[DFT (LDA)] SiGe5 in I-4m2, (100) surface, 8.0 Å film, hydrogen-capped: calculated minimum vertical band gap = 1.184 eV
[DFT-PBEsol] monoclinic InGaO3 in C2/m: calculated minimum vertical band gap = 1.659 eV; vs measured: band gap = 3.3 eV (β-Ga2O3 type, approximate)
[DFT (r2SCAN)] Ga₂NAs(11-20) in P3m1, 3.6 Å film: calculated minimum vertical band gap = 2.368 eV
[HSE06@PBE] AlN in P-6m2, sheet, 1 layer: calculated minimum vertical band gap = 4.876 eV; vs measured: AlN (F-43m): smallest direct gap = 5.93 eV (film, spectroscopic ellipsometry)
[DFT-PBEsol] Pb₂Sn₄Se₃Te₃(1 1 0) in P2/m, 7.6 Å film: calculated minimum vertical band gap = 0.698 eV
[PBE+D3] SrFCl(11-20) in P6₃/mmc, 4.1 Å film: calculated minimum vertical band gap = 5.875 eV
[HSE06@PBE] LiCaN in Pnma: calculated minimum vertical band gap = 2.451 eV
[HSE06@PBE] r-BN in R3m, sheet, 1 layer: calculated minimum vertical band gap = 6.122 eV; vs measured: BN (hexagonal layered, P63/mmc): smallest direct gap = 6.36 eV (film, 300 K, photocurrent excitation spectroscopy)
[hybrid DFT (HSE06)] MoSeTe in Pnma, atomically thin sheet, 3 layers: calculated minimum vertical band gap = 1.588 eV
[DFT (r2SCAN)] Rb₂S, thin (111)-oriented layer, about 9 Å thick: calculated minimum vertical band gap = 2.330 eV
[r²SCAN+rVV10] rhombohedral Sb2Se3 in R-3m, sheet, 3 layers: calculated minimum vertical band gap = 0.264 eV; vs measured: bulk Sb2Se3 (phase not stated): smallest direct gap = 1.17 eV (polycrystal, stoichiometric)
[DFT (LDA)] WMo2S6 in Cm: calculated minimum vertical band gap = 0.928 eV
[DFT-PBEsol] NaAgCl₂ in P4/mmm: calculated minimum vertical band gap = 3.269 eV
[HSE06@PBE] ZnSiN2 in R3m, (11-20) surface, 7.6 Å film: calculated minimum vertical band gap = 2.577 eV
[HSE06@PBE] antifluorite Na₂O(1 1 1), 12.8 Å film: calculated minimum vertical band gap = 3.029 eV
[PBE+D3(BJ)] Ga₃AlAs₄(0 1 0) in Cm, 8.2 Å film: calculated minimum vertical band gap = 1.430 eV; vs measured: Ga0.75Al0.25As (alloy, F-43m): band gap = 1.81 eV (film, 300 K, direct, reflectivity)
[DFT (r2SCAN)] BAs in Fmm2, atomically thin sheet, 3 layers: calculated minimum vertical band gap = 0.729 eV; vs measured: bulk BAs (F-43m): smallest direct gap = 4.12 eV (298 K, ellipsometry)
[DFT (r2SCAN)] Cd5SeTe4 in R3m: calculated minimum vertical band gap = 0.785 eV; vs measured: Cd5SeTe4 (alloy, F-43m): band gap = 1.43 eV (photoluminescence)
[hybrid DFT (HSE06)] MgCdSe₂(11-20) in R3m, 4.3 Å film: calculated minimum vertical band gap = 3.380 eV
[DFT-PBE] HfZrO4, (010) film, about 10 Å thick (on the ordered crystal's own axes), with Se for the outermost O: calculated minimum vertical band gap = 2.186 eV
[r²SCAN+D3(BJ)] HfSn₃S₈ in C2/m: calculated minimum vertical band gap = 1.448 eV
[r²SCAN+rVV10] rutile SnO2 in P42/mnm: calculated minimum vertical band gap = 1.323 eV; vs measured: band gap = 3.6 eV (300 K, optical)
[rVV10] MoO3-II in P21/m, sheet, 3 layers: calculated minimum vertical band gap = 2.656 eV; vs measured: MoO3 (orthorhombic alpha-MoO3, Pnma): smallest direct gap = 3.2 eV (nanostructure, diffuse reflectance spectroscopy)
[RPBE] Zn₂Ti₃O₈(0001) in R-3m, 4.7 Å film: calculated minimum vertical band gap = 2.692 eV
[HSE03] wurtzite CdO: calculated minimum vertical band gap = 0.898 eV; vs measured: CdO (Fm-3m): smallest direct gap = 2.3 eV (approximate)
[hybrid DFT (HSE06)] wurtzite MgO: calculated minimum vertical band gap = 5.084 eV; vs measured: MgO (rock salt, Fm-3m): band gap = 7.83 eV
[PBE0@PBE] Hf₂ZrSe₆ in C2/m, atomically thin sheet, 2 layers: calculated minimum vertical band gap = 2.023 eV
[DFT-PBEsol] InAl₃N₄ in Cm: calculated minimum vertical band gap = 2.212 eV
[r²SCAN+rVV10+SOC] MoSTe in Cm: calculated minimum vertical band gap = 1.145 eV
[hybrid DFT (HSE06)] monoclinic ZnWO₄(0 0 1), 7.5 Å film: calculated minimum vertical band gap = 4.372 eV
[HSE06@PBE] LiGaS₂ in Pmn2₁: calculated minimum vertical band gap = 2.637 eV; vs measured: LiGaS2 (Pna21): band gap = 4.15 eV
[hybrid DFT (HSE06)] ScHO2 in Cmc21, sheet, 1 layer: calculated minimum vertical band gap = 5.265 eV